First-principles data

SiO2 (silica) in I4/m by r2SCAN -> cell volume per atom 9.4 Å^3/atom; vs experimental value: SiO2 (P3221): volume 12.56 Å³/atom (diffraction)
KAlH4 in Cmcm by r2SCAN -> cell volume per atom 17.6 Å^3/atom; vs experimental value: KAlH4 (I41/a): volume 15.62 Å³/atom (diffraction)
AgRbSe in P-6m2 by r²SCAN+rVV10 -> cell volume per atom 29.0 Å^3/atom
Ni6CoMo in P63/mmc by r2SCAN -> cell volume per atom 11.2 Å^3/atom
MnGe5As2 in P3m1 by r2SCAN -> cell volume per atom 23.1 Å^3/atom
CsSiON in Pca21 by r2SCAN -> cell volume per atom 17.6 Å^3/atom
BiFeO3 (bismuth ferrite) in C2/c by r2SCAN -> cell volume per atom 15.8 Å^3/atom; vs experimental value: BiFeO3 (R3c): volume 12.47 Å³/atom (295 K, diffraction)
CdSb2O6 in P-31m by PBE -> cell volume per atom 13.4 Å^3/atom